Ti2InAl (space group P4/mmm), (100)-plane biaxial strain: +0.8% by r2SCAN meta-GGA -> volume 17.7 Å³ per atom
Fe2Pd2Ni3 (space group C2/m) by DFT (PBEsol) -> shortest distance from Fe to its first shell of neighbours 2.494 Å, longest distance from Fe to its first shell of neighbours 2.679 Å
Ga3AlNBi3 (space group Pmm2) by DFT (PBEsol) -> volume 24.8 Å³ per atom
V3Pd2Pt (space group P4/mmm) by HSE06 hybrid DFT -> elastic constant C44 131.9 GPa, Poisson's ratio (Hill average) 0.291, longitudinal speed of sound in a polycrystal 5.892 km/s, transverse speed of sound in a polycrystal 3.198 km/s, elastic Debye temperature 443.3 K
AlB4N5 (space group I-4), -3% uniaxial strain along [001] by PET-MAD-S 1.6 (machine-learned potential) -> volume 6.6 Å³ per atom
fct PtFe, (001)-plane biaxial strain: +0.8% by r2SCAN+rVV10 (remark: not the ground state) -> net moment 0.00 μB per atom [measured: unstrained PtFe (P4/mmm): net moment 1.7 μB/atom]
Fe3PtNi2 (space group Cmmm), sheared by +1.2% between the [001] and [100] axes by DFT (PBEsol) -> density of states within about 0.2 eV of the Fermi level 0.625 states/eV per atom, spin polarisation near the Fermi level -39.35 %, largest spin moment on one atom 2.696 μB, energy relative to the unstrained cell 0.741 meV/atom, shear stress 1.683 GPa
Ag2Pd2SbAs (space group P4mm), in the Rh2Pd2SbAs lattice by DFT (PBEsol) -> theoretical band gap 0.00 eV
In4Hf2PbO12 (space group P1) by r2SCAN meta-GGA -> volume 12.5 Å³ per atom
Zr6FeBi2 (space group P-62m) by r2SCAN meta-GGA -> density 8.533 g/cm³, mean distance to the nearest neighbour 2.853 Å, lattice constant a 7.923 Å, lattice constant c 3.655 Å, mean distance from the Fe site to its 6 nearest neighbours 2.606 Å [measured: a = 7.863, c = 3.717 Å (hexagonal Zr6CoAl2-type, 300 K, powder XRD)]
ditungsten pentoxide (space group C2/c), (001) plane strained biaxially by -3%, remaining dimensions unchanged by HSE06 hybrid DFT -> energy relative to the unstrained cell 29.21 meV/atom, mean in-plane stress, positive in tension -13.72 GPa
YPd4Cu2Cd (space group R-3m) by PET-OMAD-S (machine-learned potential) -> energy of formation -0.42 eV per atom